Calculated properties

Compound & Space group & Case & Functional & Remark & top zone-centre optical mode [cm⁻¹] & experiment \\
\hline
cubic barium stannate & Pm$\bar{3}$m, #221 & at 20 GPa & DFT-PBEsol & without LO-TO splitting & 768 & BaSnO3 (cubic perovskite, Pm-3m): highest zone-centre phonon 723 cm⁻¹ (single crystal, LO3 mode, flux-grown, far-IR spectroscopy) \\
B2 Ta1 V1 & P$\bar{6}$m2, #187 & - & MACE-MPA-0 (machine-learned potential) & without LO-TO splitting & 665 & - \\
Mo1 Se1 Te1 & R3m, #160 & - & PET-OMat-S+D3(BJ) (machine-learned potential) & without LO-TO splitting & 321 & - \\
Al3 As1 Sb2 & I$\bar{4}$m2, #119 & - & DFT-PBEsol & without LO-TO splitting & 349 & - \\
C2 Si1 Ti1 & P3m1, #156 & - & DFT-PBEsol & without LO-TO splitting & 721 & - \\
2H-silicon carbide & - & at 1.5 GPa & DFT-PBEsol & without LO-TO splitting & 833 & SiC (3-layer polytype, F-43m) at ambient pressure: highest zone-centre phonon 795 cm⁻¹ (Raman) \\
KSnP & P63mc & - & rev-vdW-DF2 & without LO-TO splitting & 301 & - \\
zincblende beryllium selenide & F$\bar{4}$3m, #216 & at 12 GPa & DFT-PBEsol & without LO-TO splitting & 599 & BeSe (F-43m): highest zone-centre phonon 501 cm⁻¹ (film, Raman scattering) \\